Compound; Space group; System; Method; Result; measured
(110)-oriented tetragonal RbKCdO2 surface; #107; slab thickness = 11.3 Å; r²SCAN; EA 2.03 eV; -
Y2IrPd3Ga4; P-4m2; neutral Pd vacancy (4-fold site), 30-atom cell; GGA-PBEsol; mean density of states in a window of roughly ±0.4 eV centred on EF 0.567 states/eV per atom; -
epsilon-InSe; -; Pd_Se defect (site 1 of 2), substituted fraction x = 1/16; HISS; "calculated largest spacing between adjacent energy levels near the Fermi level 1.465 eV; calculated energy separation between the highest filled and lowest empty states 1.465 eV"; undoped InSe (P-6m2): band gap 1.31 eV (4 K, near-band-edge photoluminescence peak)
orthorhombic SrHgPb; #36; -; HSE06; mean density of states in a window of roughly ±0.4 eV centred on EF 0.182 states/eV per atom; -
monoclinic CuCdGaS3; #8; P_S defect (next to 2 Cd, 1 Cu and 1 Ga), substituted fraction x = 1/18; r²SCAN; "a-axis lattice constant 12.90 angstrom; b 3.820 angstrom; c lattice constant 5.585 angstrom; ⟨d⟩ from the doped site to its 4 NNs 2.350 angstrom; lattice volume change on a per-atom basis 0.285 %"; -
tetragonal NiNbGe2; #129; neutral Nb_i defect, 32-atom host supercell, chemical potentials taken from the elemental phases; GGA-PBEsol; energy of formation 4.37 eV; -
(10-10)-oriented hexagonal ZrPdSn surface; #194; slab thickness = 12.1 Å; SevenNet-0 (machine-learned potential); surface formation energy 1.30 J m-2; -
(001)-oriented orthorhombic MoRu6Al5 surface; #71; slab thickness = 6.3 Å; r²SCAN+D3(BJ); calculated band-gap energy 0.00 eV; -